DFT results

* CuNa₂F₄ in P2₁/c, monoclinic, uniaxial strain ∥ [010]: +1%: SCAN highest spin moment of any atom 0.775 Bohr magnetons
* MnCdS₂ in Cm, monoclinic: PBE0 highest spin moment of any atom 4.448 Bohr magnetons
* InSbNi₂O₆ in R3, rhombohedral: PBEsol highest spin moment of any atom 1.386 Bohr magnetons; vs experiment: ordered moment 1.89 μB (trigonal corundum-related Ni3TeO6 type, for Ni, 1.7 K, neutron powder diffraction)
* Al₂FeCa₂O₆ in P1, triclinic: PBE+U highest spin moment of any atom 3.620 Bohr magnetons
* VHfO₄ in P4̄m2, tetragonal: r²SCAN highest spin moment of any atom 1.100 Bohr magnetons
* BaSb₂Co₂O₇ in C2, monoclinic: r²SCAN highest spin moment of any atom 2.850 Bohr magnetons
* Mn₂BiScO₆ in R3, rhombohedral: rSCAN highest spin moment of any atom 4.015 Bohr magnetons
* CsNaMnH6 in F-43m: HSE06 highest spin moment of any atom 2.394 Bohr magnetons